Within DFT (r2SCAN), a neutral vacancy on the S sublattice (VS) in In$_{3}$AsS$_{3}$ (Cm, No. 8) is found to have a change in total cell magnetization due to one vacancy of 0.00 μB.
The (11$\bar{2}$0) face of La$_{3}$MgAlS$_{7}$ (lanthanum magnesium aluminum sulfide) (P6$_{3}$, No. 173) was studied in DFT (r2SCAN), where its specific surface energy equals 0.77 J/m2.
ordered Bi$_{2}$Te$_{1.5}$Se$_{1.5}$ (Cm, No. 8) was studied in optB86b-vdW, where its D$_{calc}$ equals 7.59 g cm⁻³ and its decomposition energy ΔE$_{d}$ (compound minus competing phases) equals 1 meV/atom.
Sr$_{6}$MgHf(BO$_{3}$)$_{6}$ (R$\bar{3}$, No. 148) was studied in DFT (r2SCAN), where its bulk modulus B equals 84 GPa.
Within DFT (r2SCAN), the Rh-Sn compound RhSn$_{3}$ (Cmce, No. 64) is found to have a volume per atom of 21.9 Å³ per atom.
Within r²SCAN, Reuss's bound at 300 K, LiTi$_{4}$N$_{5}$ (lithium titanium nitride) (I4/m, No. 87) is found to have a r2SCAN Reuss-averaged bulk modulus at 300 K of 248.1 GPa.
Within DFT (r2SCAN), the Sc-Ni compound ScNi (Pm$\bar{3}$m, No. 221) is found to have an elongation of the Wulff polyhedron of 1, a flatness of the Wulff construction of 1, a mean surface energy of the equilibrium morphology of 1.49 J/m2, a formation energy E$_{f}$ of 5 nm NPs of -0.280 eV atom⁻¹ and a sphericity of the equilibrium crystal shape of 0.94.
Within DFT (r2SCAN), the Sc-Zr-Ni compound ScZr$_{2}$Ni (Cmcm, No. 63) is found to have a D$_{calc}$ of 5.97 g cm⁻³, a decomposition energy ΔE$_{d}$ (compound minus competing phases) of 52 meV/atom, a cohesive energy of 5.23 eV atom⁻¹ and a density of states at the Fermi level of 0.93 per eV per atom.
In the lab, CaGa4O7 (C2/c) shows a volume of 13.36 Å³/atom (diffraction). Within r²SCAN+rVV10, CaGa$_{4}$O$_{7}$ (calcium gallium oxide) (C2/c, No. 15) is found to have a volume per atom of 13.4 Å³ per atom.
Within r²SCAN+rVV10, the Th-Ag compound Th$_{2}$Ag (I4/mcm, No. 140) is found to have a D$_{calc}$ of 11.50 g cm⁻³, a decomposition energy ΔE$_{d}$ (compound minus competing phases) of 20 meV/atom, a cohesive energy of 5.35 eV atom⁻¹ and a density of states at the Fermi level of 1.21 per eV per atom.
Within DFT (r2SCAN), the (100) surface of Hf3Si2 (P4/mbm) is found to have a specific surface energy of 2.32 J/m2.
The (131) face of V$_{4}$SiC$_{2}$ (Cmcm, No. 63) was studied in DFT (r2SCAN), where its specific surface energy equals 2.40 J/m2.